Simulation summary

As measured, MoB2 (P6/mmm) has a density of 7780 kg/m³ (AlB2 type) and a = 3.04, c = 3.07 Å (C32). We ran DFT (r2SCAN) on alpha-MoB2 [P6/mmm] and found that its mass density is 7.432 g cm⁻³, its avg. NN distance rNN is 1.966 Å, its length of lattice vector a is 3.020 Å, its c lattice constant is 3.325 Å and its average distance from the Mo site to its 12 nearest neighbors is 2.409 Å.
We ran PET-OMat-S (machine-learned potential) on LaP₂Pd₂ [I4/mmm] and found that its enthalpy of formation is -1.0 eV per atom.
When BiO₃Ti [P4mm] is calculated with DFT (PBEsol), the theoretical E_gap is 0.0 eV.
When alpha-magnesium dichloride is calculated with BLYP+D3(BJ) (remark: without LO-TO splitting), the ω_max(Γ) is 361 cm^-1.
We ran DFT (PBE) on LaO₆SbTi₂ [R3] and found that its enthalpy of formation is -2.6 eV per atom.
When ordered Ta₀.₂₅Nb₀.₇₅Bi [Pmm2] (at 1.5 GPa) is calculated with WC, the atomic volume is 23 A^3/atom.
When CN₃Ti₄ [Pm3̄m] (at 5 GPa) is calculated with DFT (r2SCAN), the min. optical phonon freq. at Γ (imag. as negative) is 283.5 cm^-1.
When MnCoB8 [P2/m] is calculated with rSCAN, the net magnetization is 0.2 μ_B/atom.
When AlO₆Y₃ [Cm] is calculated with mBJ, the theoretical E_gap is 5.3 eV.
We ran DFT (PBE) on InBPSb [Pmm2] (remark: without LO-TO splitting) and found that its ω_max(Γ) is 745 cm^-1.
When Co₅Ga₂P [Pbam] is calculated with DFT (PBE), the enthalpy of formation is -0.3 eV per atom.
We ran DFT (PBE) on ordered In₀.₇₅Ga₀.₂₅N [P3m1] and found that its enthalpy of formation is 0.0 eV per atom.
We ran rVV10 on CdSeSiTe₂ [R3m] ((0001) biaxial strain, ε = -1.2%) and found that its strain perpendicular to the (0001) plane is 0.988 %.
We ran rev-vdW-DF2 on Al₄Ga₄NP₇ [Cm] (remark: doubtful: it includes the strain energy of another functional's geometry) and found that its enthalpy of formation is -0.5 eV per atom.
When Si (Fd-3m) is measured, the volume is 20.02 Å³/atom (300 K, diffraction). We ran revTPSS on Si (silicon) and found that its atomic volume is 20 A^3/atom.
We ran DFT (PBE) on calcite-type scandium borate and found that its static εr is 15.
We ran WC on ordered W₀.₂₅Mo₀.₇₅ [R3̄m] and found that its electronic DOS in a window of about ±0.2 eV centered on the Fermi energy is 0.581 states/eV per atom and its ⟨vF⟩ is 7.496 10⁵ m/s.
When NbO₈Ti₃ [P2/m] is calculated with DFT (PBEsol), the closest interatomic contact involving niobium is 1.996 Å.
When Mg₂SiO₄ (magnesium orthosilicate) [P3̄m1] (+2% [0001] uniaxial strain) is calculated with rigid-ion Morse (force field), the min. optical phonon freq. at Γ (imag. as negative) is 100.0 cm^-1.
When matlockite-type ClFSr [P4/nmm] ((001) biaxial strain, ε∥ = +2.4%, ε⊥ = 0) is calculated with DFT (r2SCAN), the electron band mass is 0.56 m₀.
When A15 AuNb₃ (with the lattice vectors of Nb₃Ir) is calculated with DFT (PBEsol), the avg. NN distance rNN is 2.629 Å and the average distance from the Au site to its 12 nearest neighbors is 2.855 Å.
We ran EAM (force field) on Co₂FePt [P2/m] ([010]–[100] shear strain: +3.38%) and found that its strain energy Es is 2.954 meV per atom and its shear stress τ is 2.367 GPa.
We ran DFT (PBEsol) on AlMg [P2/m] (+0.5% [001] uniaxial strain) and found that its longest Mg bond length in the first coordination shell is 3.514 Å and its mean lateral strain ε_lat is -0.135 %.
When PtNiAuZn [F-43m] is calculated with PET-OMat-S (machine-learned potential) (remark: without LO-TO splitting), the ω_max(Γ) is 179 cm^-1.
When C (diamond, Fd-3m) is measured, the Poisson's ratio is 0.07 (298 K), the Knoop hardness is 7000 kgf/mm² (298 K), the longitudinal speed of sound is 18000 m/s, or 18 km/s, the transverse speed of sound is 12.8 km/s and the Debye temperature is 2240 K (0 K). We ran CHGNet 0.3.0 (machine-learned potential) on 4H-carbon and found that its elastic modulus C44 is 186.3 GPa, its VRH Poisson's ratio is 0.235, its HV (empirical estimate) is 33.14 GPa, its polycrystalline P-wave velocity is 13.47 km/s, its polycrystalline shear wave velocity is 7.928 km/s and its θD from the mean sound velocity is 1463 K.
When GeHfNbO₈Si [Cm] is calculated with DFT (PBE), the electronic DOS in a window of about ±0.4 eV centered on the Fermi energy is 0.246 states/eV per atom.
When PbSeTeZn [R3m] (at 2 GPa) is calculated with DFT (PBEsol), the atomic volume is 24 A^3/atom.
When Cd₂Te₃Zn [Cmc2₁] ((010) biaxial strain, ε = +1%) is calculated with SevenNet-0 (machine-learned potential), the atomic volume is 34 A^3/atom.
When BGaP₂ [P3m1] is calculated with DFT-LDA, the elastic modulus C33 is 325.3 GPa and the elastic modulus C44 is 69.90 GPa.
When ordered Ge₁.₅Si₁.₅N₄ [Imm2] (+0.75% [100] uniaxial strain) is calculated with PBE+D3(BJ), the electron band mass is 0.37 m₀.
We ran DFT (r2SCAN) on a sheet of PbO (+2.4% uniaxial strain in its plane, at right angles to a shortest lattice vector, other dimensions held) and found that its directionally averaged hole effective mass (harmonic mean) is 2.471 m₀, its strain energy Es is 0.754 meV per atom and its in-plane uniaxial stress (+ tensile, − compressive) is 0.470 N/m.
When Cr3Si-type AsV₃ ((110) biaxial strain, ε = +0.5%) is calculated with DFT (PBEsol) (remark: without LO-TO splitting), the ω_max(Γ) is 297 cm^-1.